First-principles data

ordered W<sub>0.5</sub>Mo<sub>0.5</sub>O<sub>3</sub> in P2<sub>1</sub>/m / DFT-PBE (remark: doubtful: it includes the strain energy of another functional's geometry) / enthalpy of formation: -2.01 eV per atom
TiSnPb<sub>2</sub>O<sub>6</sub> in P4/mmm / SevenNet-0+D3(BJ) (machine-learned potential) / lowest Γ-point phonon frequency excluding acoustic modes (imaginary reported as negative): -185.2 cm^-1
NiPtCoFe in Pmmm, under uniaxial strain of +1% in the [010] direction / DFT-PBE / net magnetic moment μ: 1.38 Bohr magnetons per atom [experiment: unstrained NiPtCoFe (alloy, Fm-3m): saturation moment per atom 1.452 μB (50 K, isothermal magnetization)]
VGaMg<sub>2</sub>P<sub>4</sub> in I-4, +1% biaxial strain parallel to (100) / optB88-vdW / strain-induced change in total energy: 0.925 meV atom⁻¹ / mean biaxial stress (tension positive): 0.656 GPa
Fe<sub>2</sub>Pb<sub>3</sub>Ge<sub>4</sub>O<sub>14</sub> in P321 / PBE+U / net magnetic moment μ: 0.00 Bohr magnetons per atom
SnAgF<sub>6</sub> in P-1, +1.5% biaxial strain parallel to (001) / DFT-PBEsol / mean atomic volume: 14.0 A^3/atom [experiment: unstrained SnAgF6 (P-1): volume 14.73 Å³/atom (diffraction)]
VMnN<sub>2</sub> in R-3m, -3% strain along the [11-20] axis, no transverse cell relaxation / DFT-PBE / theoretical band-gap energy: 0.00 eV
ordered Zr<sub>0.25</sub>Ti<sub>0.75</sub>Se<sub>2</sub> in P-4m2 / rSCAN (remark: doubtful: it includes the strain energy of another functional's geometry) / enthalpy of formation: -1.16 eV per atom
ordered Hf<sub>0.5</sub>Zr<sub>0.5</sub>NbO<sub>4</sub> in Pmm2 / DFT-PBE (remark: doubtful) / N(E) within ~0.4 eV of E<sub>F</sub>: 0.519 states/eV per atom
HfSeTe, atomically thin sheet, biaxially strained in plane by +1.2% / DFT-PBEsol / E<sub>vac</sub> − E<sub>F</sub>: 4.78 eV
VTiO<sub>4</sub> in Pc / DFT-r2SCAN (remark: doubtful: the average over energy may be far from the value at the Fermi level itself, and can even change the other way) / N(E) within ~0.4 eV of E<sub>F</sub>: 0.294 states/eV per atom
pre-perovskite PbTiO3 in I4/m, -3% biaxial strain in the (001) plane / PET-OMat-S (machine-learned potential) / mean atomic volume: 14.7 A^3/atom [experiment: unstrained PbTiO3 (I4/m): volume 14.65 Å³/atom (293 K, diffraction)]
ordered Sb<sub>2</sub>Se<sub>0.5</sub>Te<sub>2.5</sub>, atomically thin sheet / RPBE / theoretical minimum direct band gap: 0.973 eV
NbBiLi<sub>2</sub>O<sub>6</sub> in Fm-3m, constrained to the Li<sub>2</sub>TaNbO<sub>6</sub> lattice / LDA+U / theoretical minimum direct band gap: 1.796 eV
PtSi in P6<sub>3</sub>/mmc / DFT-r2SCAN / crystallographic density D<sub>x</sub>: 11.70 g/cm3 / mean nearest-neighbour (NN) spacing: 2.521 angstrom / lattice parameter a: 3.716 angstrom / c lattice constant: 5.299 angstrom / shortest Pt–X distance (X any atom): 2.521 angstrom [experiment: PtSi (Pnma): density 12.4 g/cm³ (300 K)]
Sr2HfNbO6 in P4/mmm, at 6 GPa / DFT-r2SCAN / dilatation ΔV/V: -3.060 %
SnGe<sub>2</sub>N<sub>4</sub> in P2<sub>1</sub>/m, (100) in-plane biaxial strain of -1.5%, no out-of-plane cell relaxation / PBE0@PBE / theoretical band-gap energy: 3.50 eV
CrZrCN in R3m / DFT-PBE (remark: not the ground state) / c-axis unscreened plasma energy: 4.704 eV / mean ρ<sub>0</sub> × λ over crystal directions: 11.63 10⁻¹⁶ Ω m² / ρλ perpendicular to the c-axis: 12.38 10⁻¹⁶ Ω m² / out-of-plane (c-axis) ρλ product: 10.36 10⁻¹⁶ Ω m²
NaNbS2 in P63/mmc, -2.4% biaxial strain in the (10-10) plane / HSE06@PBE / theoretical band-gap energy: 1.05 eV
SrSc2PbO6 in P4/mmm, at 2 GPa / PET-OMAD-S (machine-learned potential) / mean atomic volume: 13.4 A^3/atom
calcite-type GaBO3 in R-3c / PBE0@PBE / theoretical minimum direct band gap: 6.333 eV
Sc<sub>2</sub>LaS<sub>4</sub>Br in P4/mmm / DFT-PBE / elastic constant C<sub>13</sub>: 33.36 GPa / elastic constant C<sub>33</sub>: 73.68 GPa / elastic constant C<sub>44</sub>: 6.78 GPa / VRH Poisson's ratio: 0.371 / aggregate compressional wave velocity V<sub>P</sub>: 4.952 km/s / aggregate shear-wave velocity V<sub>S</sub>: 2.240 km/s
HfAl<sub>2</sub>SrO<sub>6</sub> in R32 / DFT-r2SCAN / crystallographic density D<sub>x</sub>: 6.789 g/cm3 / mean nearest-neighbour (NN) spacing: 1.955 angstrom / lattice parameter a: 5.255 angstrom / c lattice constant: 12.77 angstrom / average distance from the Sr site to its 12 nearest neighbors: 2.652 angstrom
FeLiO<sub>2</sub> in P6<sub>3</sub>mc / rigid-ion Morse (force field) (remark: not the ground state) / mean atomic volume: 8.6 A^3/atom
Sn3Si5 in C2/c / DFT-PBE / minimum distance from Si to its nearest neighbors: 2.360 angstrom / distance from Si to its farthest first-shell neighbor: 2.668 angstrom
WMoSe4, sheet, +0.75% uniaxial strain in its plane, at right angles to a shortest lattice vector / DFT-PBEsol (remark: without LO-TO splitting) / highest optical phonon frequency at Γ: 342 cm^-1
ZnCdMgO<sub>3</sub> in P3m1, (11-20) in-plane biaxial strain of +2%, no out-of-plane cell relaxation / DFT (LDA) / directionally averaged hole effective mass (harmonic mean): 1.145 m_0 / strain-induced change in total energy: 10.02 meV atom⁻¹ / mean biaxial stress (tension positive): 7.246 GPa
Nb<sub>2</sub>TaN<sub>3</sub> in Cm, (001) in-plane biaxial strain of -2.4%, no out-of-plane cell relaxation / PET-OMAD-S (machine-learned potential) / strain-induced change in total energy: 30.24 meV atom⁻¹ / mean biaxial stress (tension positive): -20.12 GPa
Mo<sub>4</sub>Ru<sub>2</sub>NbHf in P4/mmm / DFT-r2SCAN / mean atomic volume: 15.9 A^3/atom
PtZrSn<sub>2</sub>S<sub>4</sub>Se<sub>4</sub>, atomically thin sheet, ε<sub>yy</sub> = +3%, other strain components zero, y in-plane and ⊥ shortest lattice vector / DFT-PBEsol / ionization energy: 5.89 eV
VTiC<sub>2</sub> in R-3m, strained +3.38% in shear between [1-100] and [0001] / LDA (VWN) / N(E) within ~0.2 eV of E<sub>F</sub>: 0.423 states/eV per atom / average electron speed at the Fermi level: 4.003 10⁵ m/s
ordered In<sub>0.25</sub>Al<sub>0.75</sub>N in P3m1 / DFT-HSE06 / theoretical minimum direct band gap: 2.470 eV